| compound | symmetry | system | observed | theory | remark | result |
|---|---|---|---|---|---|---|
| PtCo3 | Pm-3m, cubic | lattice fixed to that of PtCu3 | - | PET-OMat-S (machine-learned potential) | - | lowest zone-center optical phonon frequency (negative if imaginary) 80.05 cm^-1 |
| UIrGa5 | P4/mmm, tetragonal | ε_[100] = +1%, uniaxial | unstrained UIrGa5 (P4/mmm): volume = 17.96 Å³/atom (diffraction) | DFT (PBEsol) | - | volume 17.5 Å^3/atom |
| La2O3 | Pnma | +1% biaxial strain in the (100) plane | unstrained La2O3 (Ia-3): volume = 18.62 Å³/atom (diffraction) | DFT (r2SCAN) | - | volume 16.0 Å^3/atom |
| MgScCuZn | F-43m, cubic | - | - | DFT (r2SCAN) | - | volume 16.7 Å^3/atom |
| FeIr2Al4 | I4/mmm, tetragonal | lattice fixed to that of FeCo2Al4 | - | MACE-MPA-0 (machine-learned potential) | - | B0 317 GPa |
| YbHg2P2 | P-3m1, trigonal | - | - | MACE-MPA-0 (machine-learned potential) | without LO-TO splitting | top zone-centre optical mode 239 cm^-1 |
| Mn4Pt2LiCu | C222 | - | - | hybrid DFT (HSE06) | - | near-Fermi-level density of states (DOS, window half-width ≈ 0.2 eV) 0.334 states/eV per atom; spin polarisation in the vicinity of the Fermi level -4.95 %; largest atomic spin magnetic moment 4.455 μB |
| In5AgSeS7 | R3m, rhombohedral | lattice fixed to that of Sc5AgSeS7 | - | hybrid DFT (HSE06) | - | theoretical direct band gap 1.239 eV |
| C4O2Se4 | P21/c, monoclinic | - | - | DFT-LDA | doubtful | directionally averaged hole effective mass (harmonic mean) 3.625 m0 |
| Zr3Ru3Si2Ge | P-62c, hexagonal | - | - | DFT (r2SCAN) | - | ΔEf -0.96 eV/atom |
| Nb3S2 | I4/mmm, tetragonal | - | - | vdW-DF2 | - | near-Fermi-level density of states (DOS, window half-width ≈ 0.2 eV) 0.466 states/eV per atom; G_VRH 36.82 GPa; Young's modulus E in the Hill approximation 92.53 GPa; elastic constant C11 257.7 GPa; elastic constant C12 78.93 GPa; elastic constant C13 13.12 GPa |
| Pt2AgCu2 | I4mm | - | - | EAM (force field) | - | B0 155 GPa |
| MnMoP2 | P63/mmc, hexagonal | - | - | PBEsol+SOC | - | magnetization M 0.36 μ_B/atom |
| C10H10F6IN2P | C2/m, monoclinic | ε_biax = -1% in the (100) plane | - | r²SCAN+D3(BJ) | - | maximum distance from P to its first-shell neighbors 1.619 Å |
| Hf5TaAlC3 | P3m1 | - | - | r²SCAN+rVV10 | - | theoretical electronic band gap 0.00 eV |
| GaSBr | Amm2, orthorhombic | - | - | HSE06+D3 | - | density ρ 3.294 g/cm^3; mean nearest-neighbor separation 2.217 Å; cell parameter a 3.616 Å; cell length b 7.400 Å; c-axis lattice parameter 6.846 Å; mean distance between the Br site and its first-shell neighbors 2.267 Å |
| Sc2Hf3Fe | P63/mmc, hexagonal | - | - | DFT (PBEsol) | - | theoretical electronic band gap 0.00 eV |
| C4H7N3Se2 | P21/c, monoclinic | - | - | r²SCAN+D3(BJ) | doubtful: the cells may differ in a second way, such as a distortion that only some of them made, so their differences needn't come from the stated change | volume 11.6 Å^3/atom |
| Au8Cd3 | C2/m | - | - | DFT (r2SCAN) | - | density ρ 15.96 g/cm^3; mean nearest-neighbor separation 2.915 Å; cell parameter a 9.414 Å; cell length b 4.109 Å; c-axis lattice parameter 10.61 Å; angle between the a and c axes of the conventional cell 104.2 deg |
| Cd2HgMg2S4Se | C2, monoclinic | 61% unlike-species pairs, C2 ordering | - | DFT (r2SCAN) | - | ΔEf -0.90 eV/atom |
| ZrSiSe4 | I41/a, tetragonal | - | - | hybrid DFT (HSE06) | - | density ρ 5.500 g/cm^3; mean nearest-neighbor separation 2.379 Å; cell parameter a 6.158 Å; c-axis lattice parameter 13.86 Å; mean distance between the Se site and its first-shell neighbors 2.310 Å |
| CuCo3Ni2 | Amm2 | - | - | DFT (r2SCAN) | - | magnetization M 1.17 μ_B/atom |
| Mo5Cu3Ni2 | Cm, monoclinic | pressure: 10 GPa | - | DFT (r2SCAN) | - | cell parameter a 10.23 Å; cell length b 2.543 Å; c-axis lattice parameter 9.939 Å; density ρ 10.15 g/cm^3; mean nearest-neighbor separation 2.496 Å; average distance from the Cu site to its 12 nearest neighbors 2.617 Å |
| NpIn3 | Pm-3m, cubic | - | - | DFT (PBEsol) | - | magnetization M 0.00 μ_B/atom |
| ZrIrSi | P-62m, hexagonal | - | - | WC | - | near-Fermi-level density of states (DOS, window half-width ≈ 0.2 eV) 0.502 states/eV per atom |
| Au4Ga3Bi3 | P3m1 | - | - | WC | doubtful: it includes the strain energy of another functional's geometry | ΔEf -0.13 eV/atom |
| InGa4P3Bi2 | R3m | on the lattice of InGa4As3Bi2 | - | DFT (r2SCAN) | - | mean nearest-neighbor separation 2.538 Å; average distance from the P site to its 4 nearest neighbors 2.550 Å |
| BiTeF | P63mc, hexagonal | - | - | DD-RSH-CAM | - | theoretical electronic band gap 1.59 eV |
| ZnPbH6 | R-3m, rhombohedral | - | - | vdW-DF-cx | - | near-Fermi-level density of states (DOS, window half-width ≈ 0.2 eV) 0.186 states/eV per atom |
| Mg2ZnO3 | P-3m1, trigonal | - | - | hybrid DFT (HSE06) | - | theoretical direct band gap 5.068 eV |
| Fe3Al | Fm-3m | +1% biaxial strain in the (111) plane | unstrained Fe3Al (Fm-3m): saturation moment per atom = 1.3 μB | DFT (r2SCAN) | - | magnetization M 1.88 μ_B/atom |
| Sr3Ta2O8 | R-3m, rhombohedral | ε_[1-100] = -1%, uniaxial | - | DFT (PBEsol) | doubtful: the cells may differ in a second way, such as a distortion that only some of them made, so their differences needn't come from the stated change | average electron effective mass 0.43 m0 |